Simulation summary

TaAlTe4 (space group P-6m2) by MACE-MPA-0 (machine-learned potential) (remark: doubtful: it includes the strain energy of another functional's geometry) => formation energy from the elements -0.21 eV atom⁻¹
MoWS2Se2 (space group P-6m2), at a pressure of 6 GPa by PBE0 => computed minimum direct band gap 2.041 eV [experiment: MoWS2Se2 (alloy, P63/mmc): optical gap 1.74 eV (nanostructure, UV-Vis absorbance)]
Ti2PbSrO6 (space group P4/mmm), (001) plane strained biaxially by -2% by PBEsol => hole eff. mass (directional harmonic avg.) 0.714 mₑ
Al4TaTi (space group Imma) by MACE-MPA-0 (machine-learned potential) => frequency of the lowest Γ-point optical mode (negative values denote imaginary frequencies) 83.78 cm⁻¹
TiO2(B) by GW (G0W0@PBE) => computed E_gap 4.44 eV [experiment: band gap 3.0 eV (TiO2 (B), n-type)]
SnInCu6 (space group P4/mmm), with the lattice vectors of Ag6InSn by PBE => mean nearest-neighbor separation 2.984 Å, mean bond length between the Cu site and its 12 nearest neighbours 3.007 Å
3R-InAgO2, (0001) plane strained biaxially by -1% by PBEsol => strain energy per atom 1.951 meV/atom, average in-plane normal stress (+ tensile, − compressive) -2.017 GPa
Ta2Zn4O9 (space group P-3c1), (10-10) plane strained biaxially by +3% by LDA => electron band mass 0.46 mₑ
Fe5Co2PdNi2 (space group P4/mmm), at 2 GPa by EAM (force field) => volume per atom 11.6 Å³/atom
Pt2AgNi (space group P4/mmm) by rSCAN => computed E_gap 0.00 eV
2H-WSe2, (0001) plane strained biaxially by -2% by rev-vdW-DF2 => frequency of the lowest Γ-point optical mode (negative values denote imaginary frequencies) 13.20 cm⁻¹
Ti3PtSi4 (space group Pm), -1.5% uniaxial strain along [001] by PBEsol => computed E_gap 0.00 eV
CuAu-ordered Ga0.5Al0.5N (space group P-4m2), +4.5% shear, axes [110] and [001] by PBE => computed E_gap 2.73 eV
MnGeS2 (space group Pmmm) by PET-OMat-S (machine-learned potential) => volume per atom 18.6 Å³/atom
ordered Cd0.5Mg0.5Se (space group P3m1) by PBEsol+D3(BJ) => volume per atom 26.4 Å³/atom
GeWO5 (space group Amm2) by LDA (remark: doubtful) => average DOS within approximately ±0.4 eV of the Fermi level 0.108 states/eV per atom
Ge2S2TeSe, 2D sheet, biaxially strained in plane by -0.8% by r²SCAN => average DOS within approximately ±0.2 eV of the Fermi level 0.283 states/eV per atom
ordered W0.5Mo0.5O2 (space group Cm), at a pressure of 4 GPa by PET-OMAD-S+D3(BJ) (machine-learned potential) => volume per atom 10.6 Å³/atom
ordered Sn0.375Si0.125Ge0.5 (space group Cm) by PBE => volume per atom 27.8 Å³/atom
ordered Mo5Ge1.5Si1.5 (space group Fmm2) by PET-OMat-S (machine-learned potential) (remark: without LO-TO splitting) => top zone-centre optical mode 412 cm⁻¹
Zn3Zr (space group I4/mmm), with the lattice vectors of ZrAl3 by r²SCAN => mean nearest-neighbor separation 2.769 Å, mean bond length between the Zn site and its 12 nearest neighbours 2.907 Å
Al6NiCo2 (space group P-3m1) by PBE (remark: doubtful: it includes the strain energy of another functional's geometry) => formation energy from the elements -0.31 eV atom⁻¹
RbGeBr2I (space group P4/mmm) by PBE+D3(BJ) => K0 24 GPa
Mo3IrO8 (space group R-3), -0.8% biaxial strain in the (0001) plane by LDA => magnetic moment 0.26 μ_B/atom